Simulation summary

crystal	symmetry	system	functional	remark	result	expt.
epsilon-TaN	No. 189	-	r2SCAN+rVV10	-	formation energy per atom -1.4 eV atom⁻¹	TaN (hexagonal): formation enthalpy = -251 kJ/mol (298 K)
ordered Hf₀.₂₅Ti₀.₇₅N	No. 12	-	LDA (VWN)	-	density of states N(E) averaged over approximately E_F ± 0.2 eV 0.415 states/eV per atom	-
SnPbSSe	No. 38	-0.8% uniaxial strain along [100]	r2SCAN+rVV10	-	computed minimum direct band gap 0.940 eV	-
Al₃NAs₂	No. 119	-	PBE	-	elastic Debye temperature θ_D 451.8 K	-
wurtzite AlSb	-	+2% biaxial strain in the (10-10) plane, other dimensions held	PBE	doubtful	total (electronic + ionic) dielectric constant 14	unstrained AlSb (F-43m): static permittivity = 12.04
HfSrO₃	No. 99	-	HSE06	-	computed bandgap 5.3 eV	HfSrO3 (cubic perovskite, Pm-3m): band gap = 6.1 eV
CoMnRuSi	No. 216	-	PBEsol	without LO-TO splitting	maximum zone-center phonon frequency (no LO-TO splitting) 308 1/cm	-
GeSiO4	I-4	-2.4% biaxial strain in the (110) plane	r²SCAN	-	electron effective mass 0.53 m_e	-
In₂SrP₂	No. 194	-3% uniaxial strain along [0001]	PBEsol	-	E(ε) − E(0) 6.673 meV atom⁻¹; uniaxial stress (+ tensile, − compressive) -2.735 GPa	-
Al6Ga2P7N	Cm	-	HSE06@PBE	-	computed minimum direct band gap 1.323 eV	-
Ni₂NbZr	No. 6	-	r²SCAN	-	density of states N(E) averaged over approximately E_F ± 0.2 eV 0.988 states/eV per atom; mean magnitude of the group velocity on the Fermi surface 1.986 10⁵ m/s	-
Sc	No. 166	+1% biaxial strain in the (0001) plane	PBEsol	-	ε_⊥ (normal to the (0001) plane) -0.544 %	-
hcp Ru	-	-	GFN1-xTB (tight binding)	without LO-TO splitting	maximum zone-center phonon frequency (no LO-TO splitting) 198 1/cm	-
GaSbSe₂Te	-	two-dimensional (2D) nanosheet, +4.5% biaxial strain in its plane	PBEsol	doubtful	CBM depth below vacuum 5.5 eV	-
WTi3O8	C222	-1.5% biaxial strain in the (010) plane	PW91	-	maximum atom-resolved spin moment 0.475 Bohr magnetons	-
Ga₂In₄As₃Sb₃	No. 5	-1.2% uniaxial strain along [001]	PBEsol	-	E(ε) − E(0) 0.639 meV atom⁻¹; uniaxial stress (+ tensile, − compressive) -0.546 GPa	-
MnCdS₂	No. 8	-	PBEsol	-	min. NN distance for Cd 2.520 Å	-
Ca4Bi2O	I4/mmm	-	r2SCAN+rVV10	-	isotropic shear modulus μ (Hill approximation) 34.82 GPa; Young's modulus E in the Hill approximation 85.17 GPa; c11 106.1 GPa; c12 25.44 GPa; c13 27.00 GPa	-
Ga₃Mo₂Hf₃	No. 193	-	PET-OMat-S (machine-learned potential)	-	bulk elastic modulus 142 GPa	-
MnTe	No. 194	+1.2% biaxial strain in the (0001) plane	WC	-	density of states N(E) averaged over approximately E_F ± 0.2 eV 1.146 states/eV per atom; mean magnitude of the group velocity on the Fermi surface 2.392 10⁵ m/s; spin polarisation near the Fermi level -37.17 %; maximum atom-resolved spin moment 2.065 Bohr magnetons	unstrained MnTe (NiAs type, P63/mmc): ordered moment = 5 μB (for Mn)
SiGe	Pmm2	-	LDA	doubtful: the gap is so narrow that the bands may be inverted	direction-averaged hole mass m_h (harmonic mean) 0.146 m_e	-
ordered Ge₀.₂₅Si₀.₇₅O₂	No. 115	at 6 GPa	SCAN	-	computed bandgap 5.6 eV	-
AlNi₄As₃	No. 187	-	PBEsol	-	average volume per atom 14 A^3/atom	-
TiO₂(B)	-	+3% biaxial strain in the (001) plane, other dimensions held	LDA	-	direction-averaged hole mass m_h (harmonic mean) 4.162 m_e; E(ε) − E(0) 29.00 meV atom⁻¹; mean in-plane stress (negative in compression) 12.52 GPa	unstrained TiO2 (anatase, I41/amd): hole mass = 0.8 m_e